Within DFT (r2SCAN), a neutral O vacancy (next to 1 In and 1 Sb) in Ba3InSb2O9 (P-3m1) (45-atom cell, from the pure elements) (remark: doubtful) is found to have a formation energy of 3.66 eV. A neutral Al vacancy (site 2 of 3) in In2Al5Sb7 (Imm2) (28-atom cell) was studied in hybrid DFT (HSE06), where its calculated widest gap near the Fermi level equals 0.683 eV and its calculated gap between filled and empty levels equals 0.000 eV. Ti incorporated on the Sc sublattice (8-fold site) in Sc₃Zn₂Ga (P3̄m1, No. 164) (site fraction 1/18) was studied in DFT (LDA) (remark: doubtful: it includes the strain energy of another functional's geometry), where its substitution energy equals 0.49 eV. C incorporated on the P sublattice in Hg₂GeSiP₄ (I4̄, No. 82) (site fraction 1/20) was studied in hybrid DFT (HSE06) (remark: doubtful: the k-mesh, or the interpolation on it, may be too coarse), where its calculated widest gap near the Fermi level equals 1.417 eV. Within hybrid DFT (HSE06), As substituting for Si (site 2 of 3) in Sr2Pd3ZnSi4 (P-4m2) (5% As) is found to have a density of states within about 0.4 eV of the Fermi level of 0.324 states/eV per atom. Within RPA@r2SCAN, TaV₅Ni₂ (P4̄m2, No. 115) is found to have a formation energy of -0.11 eV per atom. Neutral H in an interstitial position in Sr₂TeBr₂ (R3̄m, No. 166) (periodic cell with 35 atoms) was studied in ωB97X, where its calculated gap between filled and empty levels equals 6.240 eV, its net spin moment of the cell equals 1 μB and its largest spin moment on one atom equals 0.310 μB. Within optB88-vdW, the (100) surface of Y₂PdGe₂ (P4/mbm, No. 127) (6.8 Å thick film) is found to have a work function of 3.65 eV. Within PET-OMAD-S (machine-learned potential), La₃W₂N₆ (I4/mmm, No. 139) (remark: doubtful: the cell is unstable against strain in DFT) is found to have a shear modulus (Hill average) of 61.71 GPa, a Young's modulus (Hill average) of 165.0 GPa, an elastic constant C11 of 325.0 GPa, an elastic constant C12 of 147.7 GPa, an elastic constant C13 of 87.42 GPa and an elastic constant C33 of 251.2 GPa. Within HSE12s, the (100) surface of RbNa2SbO4 (I-42m) (5.9 Å film) is found to have an electron affinity of 2.50 eV. Within DFT-PBEsol, S incorporated on the F sublattice (site 4 of 4) in Sr₄Zn₃F₁₄ (P6̄2m, No. 189) (site fraction 1/28) is found to have a calculated widest gap near the Fermi level of 3.673 eV and a calculated gap between filled and empty levels of 0.564 eV. Within DFT-PBEsol, As incorporated on the S sublattice (5-fold site) in Na₂GeS₃ (P2₁/c, No. 14) (site fraction 1/12) is found to have a net spin moment of the cell of 1 μB and a largest spin moment on one atom of 0.361 μB. As measured, CoPSe (pyrite type, high-pressure modification, Pa-3) has a density of 6.29 g/cm³ (298 K, X-ray density). cobalt phosphoselenide (CoPSe) (P2₁/c, No. 14) was studied in DFT (r2SCAN), where its lattice constant a equals 5.785 Å, its lattice constant b equals 5.572 Å, its lattice constant c equals 5.730 Å, its density equals 6.283 g/cm³, its mean distance to the nearest neighbour equals 2.257 Å and its β of the conventional cell equals 104.9 °. Within DFT (r2SCAN), Sn incorporated on the Ta sublattice in 6H-Ba₄Ta₂O₉ (P6₃/m, No. 176) (site fraction 1/4) is found to have a lattice constant a of 6.109 Å, a lattice constant c of 16.60 Å, a mean distance from the doped site to its 3 nearest neighbours of 2.005 Å and a change in volume per atom of 0.898 %. Pt incorporated on the Rh sublattice (next to 8 Hf and 6 Rh) in Hf₄MnRh₃ (P4/mmm, No. 123) (site fraction 1/12) was studied in DFT (r2SCAN), where its density of states within about 0.4 eV of the Fermi level equals 0.624 states/eV per atom. A neutral Cu vacancy in ScCoCuSn (F4̄3m, No. 216) (periodic cell with 32 atoms) was studied in hybrid DFT (HSE06) (remark: doubtful: the cells may differ in a second way, such as a distortion that only some of them made, so their differences needn't come from the stated change), where its density of states within about 0.4 eV of the Fermi level equals 0.276 states/eV per atom. RuRhAl2 (Fm-3m) was studied in AM05 (remark: doubtful), where its density of states within about 0.4 eV of the Fermi level equals 0.423 states/eV per atom. The (100) surface of Pd5Au (C2/m) (4.5 Å film) was studied in hybrid DFT (HSE06), where its density of states within about 0.2 eV of the Fermi level equals 1.019 states/eV per atom. Within PET-OMat-S (machine-learned potential), Pd₂CoCuIn₈ (I4/mmm, No. 139) is found to have a formation energy of -0.19 eV per atom. As measured, KNbO3 (Pm) has a = 4.05, b = 3.992, c = 4.021 Å (nanostructure, on the paper's own axes). Within DFT-PBEsol, potassium metaniobate (KNbO₃) (Pm, No. 6) is found to have a lattice constant a of 3.969 Å, a lattice constant b of 3.969 Å and a lattice constant c of 4.067 Å. Within PET-MAD-S 1.6 (machine-learned potential), the (110) surface of K₂NaZnF₆ (Fm3̄m, No. 225) (11.7 Å thick film) is found to have a surface energy of 0.52 J/m². Within r2SCAN+SOC, In incorporated on the Au sublattice (next to 10 Au and 2 Sn) in zeta′-Au₅Sn (site fraction 1/20) (remark: doubtful: it includes the strain energy of another functional's geometry) is found to have a substitution energy of -0.42 eV. Within DFT (r2SCAN), Pb₄Sn₄S₄Te₃Se (Cm, No. 8) (remark: doubtful) is found to have a hole mass (harmonic mean over directions) of 0.145 m_e. Within hybrid DFT (HSE06), a neutral Zn-on-Au antisite in Nb₄AuZnC₂ (P6̄m2, No. 187) (pure-element reservoirs, 32-atom supercell) (remark: doubtful: it includes the strain energy of another functional's geometry) is found to have a formation energy of 0.06 eV.